First-principles data

PW91 predicts that fcc silver (remark: doubtful) has a DOS near E_F (about ±0.4 eV) of 0.273 states/eV per atom. DFT-PBEsol predicts that AlInGa2Sb4 [P3m1] (1 + 1 superlattice) has a formation energy per atom of -0.08 eV per atom. DFT (r2SCAN) gives W6ReMo [P2/m] (1 + 1 superlattice) a DOS near E_F (about ±0.4 eV) of 0.564 states/eV per atom. PBE+D3(BJ) predicts that an ultrathin sheet of lead iodide (two layers, turned 180°, I over I) has a unit cell dimension a of 4.536 angstrom, an average nearest-neighbour interatomic distance of 3.241 angstrom, a thickness between the outermost atoms of 11.71 angstrom and a spacing d between monolayer centers in the bilayer of 7.887 angstrom. DFT-PBE predicts that LaYBr6 [P-6] has an effective mass of electrons of 1.91 m_0. PW91 predicts that Ta4MoWCo2 [P4/mmm] (1 + 1 superlattice) has a total magnetic moment per atom of 0.24 μ_B/atom. GFN1-xTB (tight binding) predicts that ordered Al0.5Ga0.5As [P3m1] (3 + 3 superlattice) has an isotropic shear modulus μ (Hill approximation) of 29.71 GPa and a VRH Young's modulus of 76.76 GPa. PBEsol+D3(BJ) predicts that an ultrathin sheet of gallium selenide (two layers, turned 180°, Se over a hollow) has an ionization potential (IP) of 5.46 eV. rSCAN gives TaSnS2 [P6_3/mmc] a DOS near E_F (about ±0.4 eV) of 0.274 states/eV per atom. PBE+D3(BJ) gives a sheet of SnSe2 (two layers, turned 180°, Se over Se) a theoretical VBM–CBM gap of 0.61 eV. PBE+D3(BJ) predicts that an ultrathin sheet of MoSTe (two layers, parallel, S over Mo) has a bilayer binding energy of 0.596 J/m^2. DFT-PBEsol gives V [Im-3m] a mean atomic volume of 12.9 Å3/atom. In experiments on V (Im-3m), the volume is 13.88 Å³/atom (diffraction). DFT-PBEsol predicts that RuOs [P-6m2] (3 + 3 superlattice) has a DOS near E_F (about ±0.4 eV) of 0.715 states/eV per atom, a direction-averaged Drude plasma frequency of 8.418 eV, an in-plane Drude plasma frequency of 8.207 eV, a Drude plasma energy ħω_p along the c axis of 8.825 eV, a ρ_0λ averaged over transport directions of 5.130 10⁻¹⁶ Ω m² and a product of resistivity and electron mean free path in the ab plane of 5.552 10⁻¹⁶ Ω m². DFT (r2SCAN) predicts that CsKPtC2 [P2/m] (1 + 1 superlattice) has an effective mass of electrons of 0.26 m_0. hybrid DFT (HSE06) predicts that an ultrathin sheet of Sb2SeTe2 has a theoretical VBM–CBM gap of 1.14 eV. MACE-MPA-0 (machine-learned potential) gives ordered Ga0.5Al0.5N [P3m1] a mean atomic volume of 11.2 Å3/atom. PW91 gives Ag2AuAs [Cmcm] a DOS near E_F (about ±0.4 eV) of 0.127 states/eV per atom. DFT-PBE predicts that MgCdHg2Te4 [Pc] (2 + 2 superlattice) has a mean atomic volume of 36.3 Å3/atom. DFT-PBE gives RbLaZr2O6 [Amm2] a mean atomic volume of 14.7 Å3/atom. DFT-PBE predicts that ordered Ta0.5Nb0.5C [Pmma] has a mean atomic volume of 11.2 Å3/atom. LDA (VWN) gives Zr4CN3 [C2/m] a DOS near E_F (about ±0.4 eV) of 0.297 states/eV per atom. DFT-PBEsol gives HfTiO4 [P-4m2] a ρ of 7.845 g/cm^3, an average nearest-neighbour interatomic distance of 1.977 angstrom, a unit cell dimension a of 3.467 angstrom, a length of lattice vector c of 5.113 angstrom and an average bond length from Ti to its 4 closest atoms of 1.953 angstrom. In experiments on HfTiO4 (Pbcn), the density is 7.21 g/cm³. DFT (r2SCAN) gives CsRbSnCl6 [F-43m] (1 + 1 superlattice) (remark: doubtful) a m_h* (harmonic average over directions) of 1.621 m_0. DFT-PBEsol gives zincblende Si0.5Ge0.5 (1 + 1 superlattice) a mean atomic volume of 21.2 Å3/atom. revTPSS predicts that TaVN2 [Imm2] has a theoretical VBM–CBM gap of 0.00 eV. TPSS predicts that W2Re [Fmmm] has a DOS near E_F (about ±0.4 eV) of 0.754 states/eV per atom. PBE0@PBE gives K2ClI [R-3m] a theoretical VBM–CBM gap of 5.77 eV. LAK gives WSiC2 [P63mc] a DOS near E_F (about ±0.4 eV) of 0.336 states/eV per atom. DFT (LDA) predicts that Ba2TiSnO6 [P4/mmm] has a mean atomic volume of 13.1 Å3/atom. PBE+D3(BJ) gives an ultrathin sheet of niobium diselenide (two layers, turned 180°, Se over Se) a DOS near E_F (about ±0.2 eV) of 0.890 states/eV per atom and a bilayer binding energy of 0.401 J/m^2. WC predicts that In3AsSb2 [P3m1] has a DOS near E_F (about ±0.4 eV) of 0.056 states/eV per atom. HSE06@PBE predicts that HgZnSiSe2S2 [P-4] (2 + 2 superlattice) has a theoretical VBM–CBM gap of 2.01 eV.